Calculated properties

Fe6GaGe (P4/mmm), biaxially strained by +3% in the (001) plane, cell otherwise fixed; PBEsol+DMFT; computed band gap: 0.00 eV
As3N5 (C2/c); HSE06 hybrid DFT; computed band gap: 3.44 eV
CuCNTe (P63mc); SCAN+rVV10; computed band gap: 1.50 eV
CuAuLi8 (I41/a), (001)-plane biaxial strain: -0.5%; HSE12s; computed band gap: 0.00 eV
stannite Cu2HgGeS4 (I-42m), uniaxially strained by +1% along [100]; DFT-LDA; computed band gap: 0.00 eV [lab value: unstrained Cu2HgGeS4 (high-temperature orthorhombic, Pmn21): band gap = 1.6 eV]
Sr5Ag (P4/mmm), (100)-plane biaxial strain: -1%; HISS; computed band gap: 0.00 eV
CrSBr (C2/m); HSE06 hybrid DFT; computed band gap: 2.14 eV [lab value: CrSBr (Pmmn): optical gap = 1.34 eV (295 K, exciton resonance from polarised reflectance)]
manganese mononitride (I4/mmm), biaxially strained by +2% in the (001) plane, cell otherwise fixed; TM; computed band gap: 0.00 eV
Mg2Cd6S5Se3 (P3m1), at the lattice parameters of Mg2Zn6S5Se3; HSE06 hybrid DFT; computed band gap: 2.18 eV
Te2O2SeS (Pm); CAM-B3LYP; computed band gap: 4.96 eV
MnCoPd2Ni8 (P-1), (001)-plane biaxial strain: +2.4%; DFT (PBEsol); computed band gap: 0.00 eV
scandium oxyorthosilicate (Pnma); HSE06 hybrid DFT; computed band gap: 6.12 eV
CuGeF4 (C2/c); HSE06 hybrid DFT; computed band gap: 3.29 eV
Sn4C2TeSe (P-6m2); DFT (PBEsol); computed band gap: 0.00 eV
potassium hypochromate (I-42m); MGGAC; computed band gap: 0.35 eV
Au3NbS3Se (R3m); DD-PBE0; computed band gap: 1.22 eV
PbSrPBr (R3m); DD-r2SCANH; computed band gap: 2.26 eV
K3Rb3H4Cl2 (C2); HISS; computed band gap: 5.05 eV
Mg3Cd2HgSe6 (P3m1), at 2 GPa; SCAN; computed band gap: 1.14 eV
Hg2WMoN4 (P-6m2); SCAN+rVV10; computed band gap: 0.00 eV
C34H22S4 (C2/m), under 1 GPa pressure; HSE06+D3(BJ); computed band gap: 1.12 eV
ordered Cd0.75Zn0.25Te (P-43m); GW (G0W0@HSE06); computed band gap: 2.03 eV
PtPd6Ag (P4/mmm); DFT-LDA; computed band gap: 0.00 eV
InGa7Te3Se5 (P3m1), -1.5% biaxial strain in the (0001) plane; HSE06+D3; computed band gap: 0.96 eV
C6H6Br2As2O (P-1); HSE06+D3(BJ); computed band gap: 1.39 eV
In3Al2AsSb4 (C2); r2SCAN+D3(BJ); computed band gap: 0.74 eV
Sr2Sc2Se5 (Ima2); HSE06 hybrid DFT; computed band gap: 2.23 eV
CTe2 (Pnma); HSE06+D3; computed band gap: 1.60 eV
AgCO3 (R-3c), (0001)-plane biaxial strain: +3%; DFT (PBEsol); computed band gap: 0.00 eV
NbMn8Fe3 (P3m1), at the lattice parameters of NbMn8Ru3; PBEsol+DMFT; computed band gap: 0.00 eV
Ga2BNAs2 (P3m1); HSE06 hybrid DFT; computed band gap: 0.00 eV
TiCoRhSi (Cmmm), (001)-plane biaxial strain: -1%; r2SCAN-L; computed band gap: 0.00 eV